DFT results

When ZnMgSiO4 (Imma) is calculated with PBEsol, the heat of formation is -2.41 eV per atom.
We ran SevenNet-l3i5 (machine-learned potential) on HgPdTi4 (P4/mmm) and found that its heat of formation is -0.32 eV per atom.
We ran vdW-DF3-opt2 on Ir3Ru (Cmmm) and found that its heat of formation is -0.02 eV per atom.
When FeRuRh10 (C2/m) is calculated with PBEsol (remark: not the ground state), the heat of formation is 0.00 eV per atom.
We ran HSE06 on In2Ba (Imma) and found that its heat of formation is -0.59 eV per atom.
In experiments on BaSiF6 (R-3m), the formation enthalpy is -2894 kJ/mol (298 K). When barium hexafluorosilicate (R-3) is calculated with r2SCAN, the heat of formation is -3.80 eV per atom.
When Ag3CuBa2O4 (C2/m) is calculated with HSE06, the heat of formation is -1.21 eV per atom.
We ran GAM on TaW3B4 (Pmm2) and found that its heat of formation is -0.81 eV per atom.
When ZnCuMg (Imma) is calculated with MACE-MPA-0 (machine-learned potential), the heat of formation is -0.19 eV per atom.
When Al3Ga2N3P2 (R3m) is calculated with optPBE-vdW, the heat of formation is -0.66 eV per atom.
We ran rVV10 on Zr2SSeTe2 (P3m1) and found that its heat of formation is -1.17 eV per atom.
We ran PET-OMAD-S (machine-learned potential) on AlInP2 (Cm) and found that its heat of formation is -0.37 eV per atom.
When CuPt2Si (C2/m) is calculated with r2SCAN-L (remark: doubtful: it includes the strain energy of another functional's geometry), the heat of formation is -0.33 eV per atom.
We ran LAK on NbInTlLiTe4 (I222) (remark: doubtful: it includes the strain energy of another functional's geometry) and found that its heat of formation is -0.48 eV per atom.
We ran GAM on AlYGe (P-6m2) (remark: doubtful: it relaxed to a cell whose proportions differ from the given one's by over 8%) and found that its heat of formation is -0.28 eV per atom.
When PtNa2S2 (Immm) is calculated with PBEsol, the heat of formation is -0.87 eV per atom.
Measurements on GaMnCo2 (Fm-3m) find a formation enthalpy of -120 kJ/mol, or -0.312 eV/atom (powder, 298 K, high-temperature direct synthesis calorimetry). When Heusler GaMnCo2 is calculated with RPA@PBEsol (remark: doubtful: it includes the strain energy of another functional's geometry), the heat of formation is -0.22 eV per atom.
When HfCdCu2Se2Te2 (Fmm2) is calculated with PBEsol, the heat of formation is -0.39 eV per atom.
When In2B3P2Sb3 (Imm2) is calculated with r2SCAN+SOC (remark: doubtful: it includes the strain energy of another functional's geometry), the heat of formation is 0.21 eV per atom.
When KBiSeTe (R3m) is calculated with LDA, the heat of formation is -0.70 eV per atom.
We ran HSE06 on InCu2Ta (Fm-3m) and found that its heat of formation is 0.20 eV per atom.
We ran HSE06 on PdRh2Ti3 (P4/mmm) (remark: doubtful: it includes the strain energy of another functional's geometry) and found that its heat of formation is -0.84 eV per atom.
When BeGePAs (Cc) is calculated with HSE06, the heat of formation is -0.30 eV per atom.
We ran GAM on In6P3AsSb2 (P3m1) and found that its heat of formation is -0.01 eV per atom.
When Ta4Hf3NbC4 (P1) is calculated with r2SCAN, the heat of formation is -0.72 eV per atom.
We ran PET-OMat-S (machine-learned potential) on ZnMgSe2 (Cm) and found that its heat of formation is -0.97 eV per atom.
When PdBaO3 (P63/mmc) is calculated with PBEsol, the heat of formation is -1.58 eV per atom.
When GaInSc2N4 (C2/m) is calculated with PET-OMAD-S+D3(BJ) (machine-learned potential), the heat of formation is -1.13 eV per atom.
When In4HgAs4S (R3m) is calculated with HSE06, the heat of formation is -0.35 eV per atom.
When In2SrBa2P4 (C2/m) is calculated with r2SCAN+D3(BJ)-ATM+SOC (remark: doubtful: it includes the strain energy of another functional's geometry), the heat of formation is -1.01 eV per atom.
When TlBr2I (P63/mmc) is calculated with AM05, the heat of formation is -0.54 eV per atom.
We ran rev-vdW-DF2 on ScLu3S3O4 (Amm2) (remark: doubtful: it includes the strain energy of another functional's geometry) and found that its heat of formation is -3.01 eV per atom.